First-principles data

With DFT-r2SCAN, we obtain for silver chromate (Ag2CrO4) (Pnma, No. 62) a calculated band gap of 1.49 eV. Experimentally, it has a band gap of 1.74 eV (orthorhombic, powder, UV-vis diffuse reflectance).

Calculations on bixbyite yttrium oxide (on the r2SCAN structure) with LC-ωPBE yield a calculated band gap of 10.96 eV. As measured, Y2O3 (Ia-3) has a band gap of 5.6 eV (approximate).

Calculations on bytízite (Cu3SbSe3) with r2SCANh yield a calculated band gap of 1.35 eV. When Cu3SbSe3 (Pnma) is measured, the optical gap is 0.95 eV (roughly, from a Tauc plot for an indirect gap, at room temperature, by optical absorption, on a powder).

Calculations on red bronze KMo3O9 (C2/m) with r2SCAN0 yield a calculated band gap of 1.75 eV.

With B3LYP, we obtain for thorium oxyselenide (ThOSe) (P4/nmm, No. 129) a calculated band gap of 2.25 eV. Measurements on it find a band gap of 1.65 eV (single crystal, single-crystal optical absorption).

With r2SCAN0, we obtain for Magnéli phase tetravanadium heptoxide (on the r2SCAN+U structure) a calculated band gap of 2.79 eV. Measurements on it find a band gap of 0.15 eV.

Calculations on Pb2O3 (P21/c) with HSE06, corrected for spin-orbit coupling yield a calculated band gap of 2.05 eV.

Calculations on ScSI (Pmmn) (on the r2SCAN+rVV10 structure) with PBE0 yield a calculated band gap of 3.32 eV.

With PBE0, we obtain for thallium arsenic selenide (Tl3AsSe3) (R3m, No. 160) a calculated band gap of 2.01 eV. Experimentally, Tl3AsSe3 (R3m) has a band gap of 1.3 eV.

With PBE0, we obtain for InCsTe2 (C2/c, No. 15) a calculated band gap of 2.91 eV. Experimentally, InCsTe2 (I4/mcm) has a band gap of 2.16 eV.

Calculations on dwornikite (NiSO4·H2O) with PBE0 yield a calculated band gap of 6.41 eV.

With revPBE, we obtain for potassium tetrasilicate (K2Si4O9) (P63/m, No. 176) a calculated band gap of 4.63 eV.